{"formula": "NiSi9", "sg": "R-3m", "xc": "r2SCAN", "ΔHf [eV atom⁻¹]": -0.1}
{"formula": "Zn2GeO3", "sg": "Pna21", "xc": "r2SCAN", "ΔHf [eV atom⁻¹]": -1.5}
{"formula": "Zn3N2", "sg": "Ia-3", "case": "no spin", "experiment": "Zn3N2 (Ia-3): formation enthalpy -43.5 kJ/mol (by oxide melt drop solution calorimetry)", "xc": "r2SCAN", "ΔHf [eV atom⁻¹]": 0.0}
{"formula": "CoPd2F6", "sg": "P42/mnm", "xc": "r2SCAN+U", "ΔHf [eV atom⁻¹]": -1.7}
{"formula": "N2 Ti1 Y2", "sg": "P21/m", "xc": "r2SCAN", "ΔHf [eV atom⁻¹]": -1.5}
{"formula": "B3 Ta4", "sg": "I-43d", "xc": "r2SCAN", "ΔHf [eV atom⁻¹]": -0.6}
{"formula": "B17 Ir5 Os12", "sg": "P-6m2", "xc": "r2SCAN", "ΔHf [eV atom⁻¹]": -0.2}
{"formula": "Cu1 O6 Sb1 Ti2", "sg": "P-1", "xc": "r2SCAN+rVV10", "ΔHf [eV atom⁻¹]": -2.4}
{"formula": "Fe4 S3", "sg": "Cmcm", "xc": "r2SCAN+rVV10", "ΔHf [eV atom⁻¹]": -0.4}
{"formula": "As10 Ba5 Fe8 Ru2", "sg": "I4/m", "xc": "r2SCAN", "ΔHf [eV atom⁻¹]": -0.7}
{"formula": "MgIn2Se4", "sg": "I-4", "xc": "HSE06", "ΔHf [eV atom⁻¹]": -0.9}
{"formula": "SrY2Te4", "sg": "Cmcm", "xc": "r2SCAN+rVV10", "ΔHf [eV atom⁻¹]": -1.8}
{"formula": "Ag3 Sb2 Sc1", "sg": "R-3m", "xc": "r2SCAN+rVV10", "ΔHf [eV atom⁻¹]": -0.2}
{"formula": "Mo2 O5 Zn1", "sg": "Cc", "xc": "r2SCAN", "ΔHf [eV atom⁻¹]": -1.9}
{"formula": "Hf1 N5 P1 Zn3", "sg": "P21/c", "xc": "r2SCAN+rVV10", "ΔHf [eV atom⁻¹]": -0.7}
{"formula": "Y2ZrGeTe6", "sg": "P63/mcm", "xc": "r2SCAN+rVV10", "ΔHf [eV atom⁻¹]": -1.0}